Computed values

PbHgS2 in P3m1
functional: r2SCAN+SOC
atomic volume: 30.2 A^3/atom

LaCuSnS3 in Ama2, constrained to the YCuSnS3 lattice
functional: HSE06
remark: doubtful: a control may not isolate what it is meant to, or may not be quite as described
theoretical minimum vertical band gap: 2.066 eV

H6S2IBr in R3m
functional: PBEsol+D3(BJ)
remark: doubtful: it relaxed to a cell whose proportions differ from the given one's by over 8%
directionally averaged hole effective mass (harmonic mean): 0.741 m₀
maximum zone-centre vibrational frequency of the computational cell: 2121 cm⁻¹

YSi2 in P6/mmm
functional: SCAN+rVV10
atomic volume: 18.8 A^3/atom
experimental value: volume 17.71 Å³/atom (diffraction)

ordered Ga0.75Al0.25P0.5As0.5 in R3m, under biaxial strain of +1% in the (11-20) plane
functional: r²SCAN
atomic volume: 21.8 A^3/atom

CoIrGe2 in Pmn2_1, uniaxial strain ∥ [010]: +1%
functional: PET-MAD-S 1.6 (machine-learned potential)
remark: without LO-TO splitting
maximum zone-center phonon frequency (no LO-TO splitting): 287 cm⁻¹

YAlO3 in Imma
functional: PET-OMAD-S (machine-learned potential)
remark: without LO-TO splitting
maximum zone-center phonon frequency (no LO-TO splitting): 749 cm⁻¹

AuPS2 in Cm, +2.4% [001] uniaxial strain, lateral dimensions fixed
functional: PET-OMAD-S+D3(BJ) (machine-learned potential)
remark: without LO-TO splitting
maximum zone-center phonon frequency (no LO-TO splitting): 621 cm⁻¹

Sc2Ti4C3 in C2/m
functional: HSE06
ΘD (elastic): 582.0 K

ordered In0.5Al0.5Se in Pnma
functional: PET-OMat-S (machine-learned potential)
bulk modulus: 12 GPa

BaAu3Ga in I4mm, constrained to the BaAu3Si lattice
functional: optB86b-vdW
D(E) averaged from about 0.2 eV below to about 0.2 eV above EF: 0.474 states/eV per atom

La6MoO12 in R-3, at 2 GPa
functional: r²SCAN
atomic volume: 15.8 A^3/atom

ordered Sn0.3Si0.7 in I-4m2
functional: GFN1-xTB (tight binding)
atomic volume: 24.9 A^3/atom

FeBi2 in I4/mcm
functional: HSE06
remark: doubtful
polycrystalline shear modulus in the Voigt-Reuss-Hill approximation: 16.60 GPa
modulus of elasticity (Hill average): 45.43 GPa
single-crystal elastic constant C11: 79.81 GPa
single-crystal elastic constant C12: 39.27 GPa
single-crystal elastic constant C13: 46.46 GPa
single-crystal elastic constant C33: 97.55 GPa

Zr4CN3 in Pmmm
functional: LDA
theoretical band gap: 0.00 eV

Cu2CdSiS2Se2 in Fmm2, under 1 GPa pressure
functional: HSE06
unit-cell edge length a: 7.864 Å
cell length b: 7.936 Å
lattice constant c: 10.63 Å
ρ_calc: 4.904 g/cc
⟨dNN⟩: 2.274 Å
shortest bond length from Cd to its first coordination sphere: 2.576 Å

V6CO2 in P-31m
functional: MACE-MPA-0 (machine-learned potential)
bulk modulus: 132 GPa

Li2MgSnSe4 in P2/m
functional: HLE16
theoretical band gap: 0.36 eV
experimental value: Li2MgSnSe4 (orthorhombic): band gap 2.62 eV

ordered Sr2PBr0.5I0.5 in R-3m
functional: PBEsol
ΘD (elastic): 231.8 K

NaGeP in P6_3mc
functional: PBEsol
atomic volume: 21.4 A^3/atom

La2RhZnC in P4/mmm
functional: r2SCAN+D3(BJ)+SOC
theoretical band gap: 0.00 eV

Re2MoS5Te in P3m1
functional: rVV10
D(E) averaged from about 0.2 eV below to about 0.2 eV above EF: 0.554 states/eV per atom
spin polarization near EF: 16.57 %
maximum spin magnetic moment on a single atom: 0.364 Bohr magnetons

CaPd2Sn in R-3m, uniaxial strain ∥ [1-100]: +4.5%
functional: PBEsol
wavenumber of the lowest-lying optical phonon at the Brillouin zone centre (negative if imaginary): 69.84 cm⁻¹

Cu5In in R32
functional: PBEsol
ab-plane electron-phonon resistivity at room temperature: 4.547 micro-ohm cm
c-axis electron-phonon resistivity at room temperature: 3.850 micro-ohm cm
λe-ph: 0.231
average distance an electron travels between collisions at room temperature: 21.51 nm